DFT results

According to DFT (PBEsol), FeCo5 (P-62m) has a volume per atom of 10.5 Å3/atom.
According to r2SCAN meta-GGA, alpha-Zn₃BPO₇ has a volume per atom of 11.0 Å3/atom. When it is measured, the volume is 10.90 Å³/atom (diffraction).
According to HSE06 hybrid DFT, Ag₂SiTe₃ (Cmc2₁, No. 36) has a volume per atom of 30.6 Å3/atom.
According to optPBE-vdW, BaSrAg₈Zn₂ (P6̄m2, No. 187) has a volume per atom of 22.5 Å3/atom.
According to r2SCAN meta-GGA, ZrTiZnGa (I4̄m2, No. 119) has a volume per atom of 16.9 Å3/atom.
According to r2SCAN meta-GGA, PbCrO4 (I41/a) has a volume per atom of 14.0 Å3/atom. Measurements on PbCrO4 (P21/c) find a volume of 14.67 Å³/atom (diffraction).
According to DFT (PBEsol), Ta₂NiPd₁₁Al₂ (I4/mmm, No. 139) has a volume per atom of 14.4 Å3/atom.
At the PET-MAD-S 1.6 (machine-learned potential) level, BaZnGa (Pnma, No. 62) shows a volume per atom of 25.5 Å3/atom.
According to r2SCAN meta-GGA, CoZnSn (Ama2, No. 40) has a volume per atom of 16.8 Å3/atom.
According to DFT-LDA, Sn₄SeSTe₂ (Pm, No. 6) has a volume per atom of 27.3 Å3/atom.
At the DFT (PBEsol) level, In₂SbAsS₆Se₂ (P1, No. 1) shows a volume per atom of 26.7 Å3/atom.
According to DFT (PBEsol), La₂Pd₂ZnSn (Pmc2₁, No. 26) has a volume per atom of 22.2 Å3/atom.
At the r2SCAN+rVV10 level, In₂ZrI₆ (R3̄, No. 148) shows a volume per atom of 39.9 Å3/atom.
At the MACE-MPA-0 (machine-learned potential) level, KGeO₆I (P312, No. 149) shows a volume per atom of 15.7 Å3/atom.
At the DFT-LDA level, HfCo4Ga3 (P4/mmm) shows a volume per atom of 12.0 Å3/atom.
According to EAM (force field), Ag3Cu2Al2 (R3m) has a volume per atom of 15.6 Å3/atom.
At the HSE06 hybrid DFT level, HfZr₂TiS₂O₆ (C2, No. 5) shows a volume per atom of 16.6 Å3/atom.
At the r2SCAN+D3(BJ) level, ordered Si₀.₅Ge₀.₅S (C2, No. 5) shows a volume per atom of 24.7 Å3/atom.
At the MACE-MPA-0 (machine-learned potential) level, La₆Ru₂Zn (C2/m, No. 12) shows a volume per atom of 28.6 Å3/atom.
At the PET-MAD-S 1.6 (machine-learned potential) level, Ca6CuPdGa6Sn4 (P-62m) shows a volume per atom of 22.8 Å3/atom.
According to DFT (PBEsol), Y₈Bi₂TeS₅ (Immm, No. 71) has a volume per atom of 23.9 Å3/atom.
According to DFT-LDA, H₈N₂IBr (P4mm, No. 99) has a volume per atom of 11.2 Å3/atom.
At the DFT (PBEsol) level, Y3Co2Ni (P4/mmm) shows a volume per atom of 18.1 Å3/atom.
According to SevenNet-0 (machine-learned potential), ordered Ta₀.₆Nb₀.₄C (Immm, No. 71) has a volume per atom of 11.3 Å3/atom.